With DFT-PBE, we obtain for a 2D slab of BiSb3S6 (remark: doubtful: the cells may differ in a second way, such as a distortion that only some of them made, so their differences needn't come from the stated change) an electron affinity χ of 3.87 eV. With PBEsol0, we obtain for cubic TiSrO3 (No. 221) (+1.6% uniaxial strain along [111]) a calculated band gap of 3.88 eV. Measurements on unstrained TiSrO3 (Pm-3m) find a band gap of 3.2 eV (bulk). With TPSS, we obtain for Al2PAs (No. 216) an electron effective mass of 0.31 mₑ. Calculations on AlCo2Ta (No. 123) with BLYP yield a density of states within about 0.2 eV of the Fermi energy of 0.736 states/eV per atom and an average Fermi velocity of 3.678 10⁵ m/s. With PBEsol0, we obtain for AlTaO4 (Cmc21) (+3% uniaxial strain along [001]) a calculated direct band gap of 5.853 eV. Calculations on InGaPAs (Pm) (-1.2% biaxial strain in the (100) plane) with HSE06@PBE yield a calculated direct band gap of 1.219 eV. With DFT-PBEsol, we obtain for anhydrite (CaSO4) (No. 63) (+1% biaxial strain in the (100) plane) an E_strain of 0.923 meV atom⁻¹ and an average in-plane stress (tensile positive) of 1.637 GPa. Calculations on TiHfN2 (No. 123) with DFT-r2SCAN yield a B_0 of 288 GPa. With MACE-MPA-0 (machine-learned potential), we obtain for Mg4Se3S (No. 221) a G_Hill of 43.66 GPa, a Young's modulus (Voigt–Reuss–Hill average) of 106.5 GPa, an elastic constant C11 of 118.7 GPa, an elastic constant C12 of 35.51 GPa, an elastic constant C44 of 45.11 GPa and a Poisson's ratio ν_H in the Hill approximation of 0.219. Calculations on Sn2Fe3Ni3 (No. 187) with MACE-MPA-0 (machine-learned potential) yield a B_0 of 136 GPa. Calculations on Cr3C2N (No. 189) (+1.6% biaxial strain in the (0001) plane) with LDA (VWN) (remark: doubtful) yield a density of states within about 0.2 eV of the Fermi energy of 0.400 states/eV per atom. Calculations on a 2D slab of BN (+0.75% biaxial strain in its plane) with DFT-PBE yield a lowest optical phonon frequency at Γ (imaginary shown as negative) of 802.7 1/cm. With DFT-PBEsol, we obtain for B4SbP3 (No. 215) a directional harmonic mean hole mass ⟨1/m_h*⟩⁻¹ of 0.292 mₑ. Calculations on AsF5 (No. 87) (-0.5% biaxial strain in the (001) plane) with rev-vdW-DF2 (remark: doubtful) yield a volume per atom of 13.3 Å³/atom. As measured, unstrained AsF5 (P63/mmc) has a volume of 15.42 Å³/atom (diffraction). With GFN1-xTB (tight binding), we obtain for GeSi4C4Sn (Imm2) a calculated band gap of 0.00 eV. With HSE06@PBE, we obtain for AlGaN2 (No. 156) (P3m1 order with 12% unlike pairs) a calculated band gap of 3.78 eV.